Computed values

When Mg2Se3S in Pm is calculated with r2SCAN+D4, the theoretical band gap is 0.45 eV.
When AlSn3Cu2 in Fmm2 is calculated with r²SCAN, the volume is 19.1 Å³ per atom.
Measurements on Cs2HfF6 (P-3m1) find a volume of 19.65 Å³/atom (diffraction). When Cs2HfF6 (cesium hexafluorohafnate) in P-3m1 is calculated with vdW-DF-C09, the volume is 18.5 Å³ per atom.
When CeIrCoO6 in P312 is calculated with HSE, the largest spin moment on one atom is 0.877 μB.
We ran r²SCAN on Mg3ZnO4 in Pmm2 (under biaxial strain of -1.5% in the (001) plane) and found that its volume is 10.9 Å³ per atom.
We ran GGA-PBEsol on MgZn2S2Se in I-4m2 (+0.75% shear strain between [110] and [001]) and found that its energy relative to the unstrained cell is 0.135 meV/atom and its shear stress is 0.272 GPa.
We ran HSE on SiGe in P6_3mc and found that its volume is 21.4 Å³ per atom.
When ZnAlPSe in R3m is calculated with r²SCAN, the theoretical band gap is 2.48 eV.
When Y2Au2Ga in Cmmm is calculated with r²SCAN, the lattice constant a is 4.468 Å, the lattice constant b is 14.07 Å, the lattice constant c is 3.529 Å, the density is 9.601 g/cm³ and the mean distance to the nearest neighbour is 2.811 Å.
When Ta2Ru in I4/mmm is calculated with r²SCAN, the resistivity times mean free path, ρλ (in the basal plane) is 7.711 10⁻¹⁶ Ω m² and the resistivity times mean free path, ρλ (along c) is 11.72 10⁻¹⁶ Ω m².
We ran LDA on MgSnPAs in I2_12_12_1 and found that its hole mass (harmonic mean over directions) is 0.197 m_e.
When In2Al4P5As in P3m1 is calculated with SevenNet-0 (machine-learned potential), the energy of formation is -0.47 eV per atom.
When layered LiCoO2 in R-3m is calculated with vdW-DF-C09, the theoretical smallest direct gap is 0.933 eV.
In experiments on unstrained ScGe2 (Cmcm), the band gap is 0 eV (a metal, no gap). We ran HSE on ScGe2 (scandium digermanide) in Cmcm (under biaxial strain of +1% in the (001) plane) and found that its theoretical band gap is 0.00 eV.
When W2MoPd in P4/mmm is calculated with PET-MAD-S 1.6 (machine-learned potential), the lowest optical phonon at the zone centre (negative if imaginary) is 121.2 cm⁻¹.
We ran r2SCAN+D4 on CuC4N2H4Cl2 in C2/m (at p = 6 GPa) and found that its largest spin moment on one atom is 0.602 μB.
When RuPtAl2 in P4/mmm is calculated with GGA-PBEsol, the lowest optical phonon at the zone centre (negative if imaginary) is 134.5 cm⁻¹, the resistivity from phonons at 300 K (in the basal plane) is 2.968 μΩ cm, the resistivity from phonons at 300 K (along c) is 4.086 μΩ cm, the electron-phonon coupling constant λ is 0.080 and the electrons' mean free path at 300 K is 70.04 nm.
We ran r²SCAN on Ge13C in I-4m2 (-1% biaxial strain in the (001) plane) (remark: without LO-TO splitting) and found that its top optical phonon is 484 cm⁻¹.
We ran vdW-DF-C09 on CuIn2 in P4/nmm (remark: doubtful: it includes the strain energy of another functional's geometry) and found that its energy of formation is 0.07 eV per atom.
When Sn3GeS2Se6 in P3m1 (under biaxial strain of -1.6% in the (0001) plane) is calculated with LDA, the volume is 22.8 Å³ per atom.
When Ge5Si in I-4m2 is calculated with GFN1-xTB (tight binding), the volume is 23.9 Å³ per atom.
When Cu2ZnPbTe4 in I-42m is calculated with PET-OMat-S (machine-learned potential), the energy of formation is -0.19 eV per atom.
We ran r2SCAN+D3(BJ) on Ca2Rh3As in R-3m and found that its density of states within about 0.2 eV of the Fermi level is 0.473 states/eV per atom.
We ran GW (G0W0 from PBEsol) on Li3BrI2 in Imm2 and found that its theoretical band gap is 6.16 eV.